Computed values

1. Na2CrO4 (sodium chromate(VI)) [Cmcm, #63]: HSEsol calculated band gap 4.11 eV
2. Cr5SrBa4O14 [P-3m1, #164]: PBE+U cell volume per atom 14.6 Å³/atom
3. PdP2 [C2/c], on the lattice of NiP2: TASK calculated minimum direct band gap 0.786 eV
4. Ti3NbSi2Ge2 [Pm, #6], (001) in-plane biaxial strain of +1.5%: r2SCAN+D3(BJ) DOS at the Fermi level 0.581 states/eV per atom
5. Sn3S2Se [P-3m1, #164], +1.8% shear deformation between [0001] and [1-100]: GGA-PBEsol elastic strain energy 1.327 meV/atom, σ_shear 0.966 GPa
6. ZnBa2N2 [I4/mmm, #139], (100) in-plane biaxial strain of -2%: MACE-MPA-0 (machine-learned potential) elastic strain energy 6.484 meV/atom, ⟨σ∥⟩ (tension positive) -2.311 GPa
7. HfMoN2 [P-6m2]: GGA-PBEsol cell volume per atom 10.7 Å³/atom
8. ordered In0.75Ga0.25Se [P3m1, #156], +1.5% uniaxial strain parallel to [1-100]: PBE+D3(BJ) (remark: doubtful: the gap is so narrow that the bands may be inverted) hole effective mass mh* harmonically averaged over directions 0.088 m_0
9. Al2YLaO6 [I-42m, #121], (001) in-plane biaxial strain of -1.5%: r2SCAN meta-GGA cell volume per atom 10.3 Å³/atom
10. ordered WGe0.5Si1.5 [I4_1md, #109], +2% uniaxial strain parallel to [001]: r2SCAN meta-GGA calculated band gap 0.00 eV
11. ordered W0.25Mo0.75S1.5Se0.5 [Cm, #8]: PBE+D3(BJ) calculated band gap 0.75 eV
12. Sr2GaSbO6 [Fm-3m], +1% biaxial strain in the (110) plane: GGA-PBEsol CBM effective mass 0.19 m_0
13. Al3BSb2As2 [Pmm2, #25]: SevenNet-0 (machine-learned potential) polycrystalline shear modulus in the Voigt-Reuss-Hill approximation 25.85 GPa, E_VRH 68.76 GPa
14. rock-salt indium monoarsenide, +0.8% uniaxial strain parallel to [110]: DFT-LDA DOS within ~0.2 eV of EF 0.566 states/eV per atom, mean carrier speed at the Fermi energy 8.480 10⁵ m/s
15. WZrTe8 [P422, #89]: GGA-PBE stiffness matrix element C33 75.42 GPa, stiffness matrix element C44 11.89 GPa
16. alpha-trisilicon tetranitride, (0001) in-plane biaxial strain of -3%: GGA-PBEsol calculated band gap 5.03 eV; vs lab value: unstrained Si3N4 (P31c): optical gap = 5.6 eV (powder, diffuse reflectance edge)